* BaZn2O3 (Immm): MACE-MPA-0 (machine-learned potential) shear modulus (VRH average) 48.90 GPa, Hill Young's modulus E_H 127.0 GPa, ν_VRH 0.299, longitudinal acoustic velocity (polycrystalline average) 5.213 km/s, polycrystalline transverse sound velocity 2.791 km/s, Debye temperature from elastic constants 385.6 K
* BaZnGa2Mg (I-4m2): HSE06 (remark: doubtful: it includes the strain energy of another functional's geometry) formation energy -0.34 eV atom⁻¹
* CdMgSTe₃Zn₂ (Cm): PET-OMAD-S (machine-learned potential) formation energy -0.56 eV atom⁻¹
* AlAsInP (R3m), under biaxial strain of +1% in the (0001) plane: PBEsol+D3(BJ) calculated minimum direct energy gap 1.219 eV
* Mo₃S₂Se₃Te (P1): r²SCAN harmonic average of the effective mass of holes over crystal directions 0.518 m_0
* AgAuCuS₄Sb (P222): PET-MAD-S 1.6 (machine-learned potential) average volume per atom 28.4 Å³/atom
* Al₂VZr (I4/mmm), cell parameters taken from TiVAl₂: WC density of states within about 0.2 eV of the Fermi energy 0.599 states/eV per atom, ⟨v_F⟩ 3.949 10⁵ m/s
* HfTiNbPd (Cmm2): GGA-PBEsol average volume per atom 17.2 Å³/atom
* FeCo4Pd (P2/m): GGA-PBEsol (remark: without LO-TO splitting) maximum zone-center phonon frequency (no LO-TO splitting) 306 cm-1
* AgNi₂PdSn₂ (Cmmm), (100) plane strained biaxially by +2.4%, remaining dimensions unchanged: PET-OMat-S (machine-learned potential) strain-induced change in total energy 14.62 meV atom⁻¹, average in-plane stress (σ_xx + σ_yy)/2 (tensile > 0) 5.052 GPa
* F₆HgLi₂Mg (R3), +2% strain applied along the [0001] axis: HSE06 calculated minimum direct energy gap 5.106 eV
* KSiTl (P-6m2): PET-MAD-S 1.6 (machine-learned potential) formation energy 0.04 eV atom⁻¹
* NaAg3ZrSe4 (P-43m), +2% biaxial strain in the (111) plane: GGA-PBEsol lowest zone-center optical phonon frequency (negative if imaginary) 39.64 cm-1, one-third of the trace of the high-frequency dielectric tensor 5.968, n_∞ (orientational average) 2.443
* CdPt₆Rh₃Zn₂ (C2/m): GGA-PBEsol formation energy -0.25 eV atom⁻¹
* AgIr₇ (P4/mmm), (110) plane strained biaxially by -1.5%, remaining dimensions unchanged: GGA-PBEsol calculated bandgap 0.00 eV
* Ag₅Ba₂BiSe₆ (C2/m): GGA-PBEsol harmonic average of the effective mass of holes over crystal directions 0.761 m_0, shear modulus (VRH average) 19.12 GPa, Hill Young's modulus E_H 51.09 GPa, frequency of the highest optical mode at Γ in the computed cell 231.8 cm-1, ν_VRH 0.336, longitudinal acoustic velocity (polycrystalline average) 3.298 km/s
* Sc3VO6 (R3): GGA-PBEsol calculated bandgap 0.00 eV
* GePbSi₆ (Amm2): GFN1-xTB (tight binding) bulk modulus 62 GPa
* ZnCu2SiS4 (Pmn21): r²SCAN (remark: without LO-TO splitting) maximum zone-center phonon frequency (no LO-TO splitting) 516 cm-1
* gallium mononitride (GaN) (Cmc2₁): PET-OMAD-S (machine-learned potential) shear modulus (VRH average) 102.5 GPa, Hill Young's modulus E_H 258.9 GPa, elastic modulus C11 333.4 GPa, elastic modulus C12 130.2 GPa, elastic modulus C13 86.38 GPa, elastic modulus C33 366.8 GPa; vs lab value: GaN (P63mc): shear modulus = 123 GPa (isotropic average of measured elastic constants); GaN (wurtzite, P63mc): Young's modulus = 287 GPa
* Al₂B₂GaN₅ (R3m): PET-OMat-S (machine-learned potential) bulk modulus 221 GPa
* AlAsGa₃P₂Sb (Pmm2): HSE06 formation energy -0.43 eV atom⁻¹
* Ga₃Hf₂Ir₃Mg₃Ti (Imm2), under biaxial strain of +3.6% in the (001) plane: r²SCAN average volume per atom 16.1 Å³/atom
* Ba₂MnO₆Te (Fm-3m): HSE06 (remark: not the ground state) average volume per atom 13.9 Å³/atom; vs lab value: volume = 13.82 Å³/atom (2 K, diffraction)